Calculated properties

At the SevenNet-0 (machine-learned potential) level, GeScSbSe$_4$ [I-4m2, no. 119] (remark: without LO-TO splitting) shows a maximum zone-center phonon frequency (no LO-TO splitting) of 160 cm⁻¹.
At the PET-OMat-S (machine-learned potential) level, PbZnTa$_2$ [Pmmm, no. 47] shows a lowest optical phonon frequency at Γ (imaginary shown as negative) of -53.43 cm⁻¹.
At the PBE0@PBE level, Mg$_3$H$_4$O$_5$ [P-3m1, no. 164] (+2% strain along the [1-100] axis, no transverse cell relaxation) shows a theoretical E$_{gap}$ of 6.62 eV.
At the r2SCAN level, RbLaTa2O7 [P4/mmm] shows a volume of 15.4 Å³/atom.
At the PET-OMAD-S (machine-learned potential) level, Pb$_3$Si$_5$ [Amm2, no. 38] shows an enthalpy of formation of 0.36 eV/atom.
At the PBEsol level, RhCu2Al3 [Fmm2] (remark: doubtful) shows a c-axis length of 7.635 Å.
According to PBEsol, ordered Si$_{0.5}$Ge$_{2.5}$N$_4$ [Pm, no. 6] (+1.5% strain along the [001] axis, no transverse cell relaxation) has an energy relative to the unstrained structure of 2.612 meV per atom and a tension-positive uniaxial stress of 4.612 GPa.
According to LDA, TiWS$_3$Te [P3m1, no. 156] has a theoretical E$_{gap}$ of 0.00 eV.
At the MEAM (force field) level, YMg [P-6m2, no. 187] shows a compression modulus of 39 GPa. When YMg (Pm-3m) is measured, the bulk modulus is 42 GPa (Voigt average from measured stiffnesses).
According to SevenNet-0 (machine-learned potential), Na2MnZnSb2 [P-4m2] (+3% biaxial strain in the (001) plane) has an energy relative to the unstrained structure of 4.556 meV per atom and an average of the two in-plane principal stresses (tension taken as positive) of 0.904 GPa.
At the PBEsol level, PtPd$_2$Fe [Pmmm, no. 47] (uniaxial strain ∥ [010]: -1.6%) shows an average DOS within approximately ±0.2 eV of the Fermi level of 0.976 states/eV per atom, a mean Fermi velocity ⟨v$_F$⟩ of 3.152 10⁵ m/s, a spin polarization near the Fermi level of -30.11 %, a largest single-site spin moment (m$_{max}$) of 3.105 Bohr magnetons, an energy relative to the unstrained structure of 1.567 meV per atom and a tension-positive uniaxial stress of -2.074 GPa.
According to LAK, RuNbMo2O10 [P4mm] (remark: doubtful: it includes the strain energy of another functional's geometry) has an enthalpy of formation of -2.14 eV/atom.
According to SevenNet-l3i5 (machine-learned potential), WGeSi [Cmmm, no. 65] has a volume of 14.5 Å³/atom.
At the AM05 level, Ti$_3$Sr$_2$BaO$_9$ [P-3m1, no. 164] shows a volume of 12.1 Å³/atom.
According to r2SCAN, Ga$_2$BaAs$_2$ [P2$_1$/c, no. 14] (at a pressure of 4.5 GPa) (remark: doubtful: the k-points may have missed a band edge, or a crossing of bands) has a theoretical E$_{gap}$ of 1.46 eV.
At the PBEsol+D3 level, AlAgSeS [I2$_1$2$_1$2$_1$, no. 24] (-3% isotropic strain within the (001) plane) shows a volume of 21.7 Å³/atom.
At the PBE level, TiLaNO$_2$ [I2$_1$2$_1$2$_1$, no. 24] shows a theoretical E$_{gap}$ of 1.31 eV.
At the PBE+D3(BJ) level, ordered AlTe$_{0.5}$Se$_{0.25}$S$_{0.25}$ [P3m1, no. 156] (at a pressure of 2 GPa) shows a volume of 25.1 Å³/atom.
According to PBEsol, zinc metastannate (ZnSnO$_3$) [C2/m, no. 12] (uniaxial strain ∥ [010]: -2%) has an energy relative to the unstrained structure of 3.625 meV per atom and a tension-positive uniaxial stress of -4.609 GPa.
According to rSCAN, ordered In$_{0.75}$Al$_{0.125}$Ga$_{0.125}$Se [Amm2, no. 38] has a theoretical E$_{gap}$ of 0.62 eV.
At the MACE-MPA-0 (machine-learned potential) level, LaB6 [Pm-3m] shows a volume of 10.4 Å³/atom. In the lab, it shows a volume of 10.26 Å³/atom (diffraction).
At the PBE level, ordered Mg$_{0.25}$Hg$_{0.75}$O [Pm, no. 6] (remark: doubtful: it includes the strain energy of another functional's geometry) shows an enthalpy of formation of -0.73 eV/atom.
At the SevenNet-l3i5+D3(BJ) (machine-learned potential) level, AgH$_4$InO$_4$ [P2/m, no. 10] shows a lowest optical phonon frequency at Γ (imaginary shown as negative) of -190.7 cm⁻¹.
At the PET-OMat-S (machine-learned potential) level, Al$_2$Cu$_4$Ni [R3m, no. 160] (+2.25% isotropic strain within the (0001) plane) shows a volume of 13.0 Å³/atom.
At the LDA level, silica (SiO$_2$) [Fddd, no. 70] (uniaxial strain ∥ [100]: +1%) shows a theoretical minimum direct band gap of 5.456 eV. Experiment gives unstrained SiO2 (P42/mnm) an optical gap of 8.75 eV (single crystal, 290 K, optical absorption threshold).
According to revPBE+D3(BJ), Hg$_2$AsCl [R3m, no. 160] has an average DOS within approximately ±0.2 eV of the Fermi level of 0.154 states/eV per atom and a mean Fermi velocity ⟨v$_F$⟩ of 3.055 10⁵ m/s.
At the PBE level, Sr2ZrTiO6 [Fm-3m] (-2% uniaxial strain along [001]) shows an energy relative to the unstrained structure of 5.053 meV per atom and a tension-positive uniaxial stress of -6.099 GPa.
At the r2SCAN level, a 2D sheet of MoSSe (biaxial in-plane strain ε = +3%) (remark: doubtful) shows an electron affinity χ of 4.34 eV.
According to Stillinger-Weber (force field), a sheet of WTe2 (+1% biaxial strain in its plane) (remark: without LO-TO splitting) has a maximum zone-center phonon frequency (no LO-TO splitting) of 264 cm⁻¹.
According to PBEsol, CaAl2HfO6 [R32] has a m$_h$* (harmonic average over directions) of 0.904 m₀.
At the LDA level, GaAl3Sb4 [P-4m2] (at 2 GPa) shows a lattice parameter a of 4.281 Å, a c-axis length of 12.06 Å, a volumetric mass density of 4.790 g/cm³, a mean nearest-neighbor separation of 2.616 Å, a shortest Sb nearest-neighbour distance of 2.605 Å and a d$_{max}$ from Sb to its first coordination shell of 2.623 Å.
At the MACE-MPA-0 (machine-learned potential) level, LuLaMgO$_4$ [I4mm, no. 107] (remark: without LO-TO splitting) shows a maximum zone-center phonon frequency (no LO-TO splitting) of 761 cm⁻¹.